DFT results

M06-HF predicts that MgZn3S4 (P-43m) (-3% biaxial strain in the (001) plane) has a calculated smallest direct gap of 8.495 eV. When Zn0.75Mg0.25S (alloy, P63mc) is measured, the band gap is 3.95 eV (film, 300 K, optical transmission).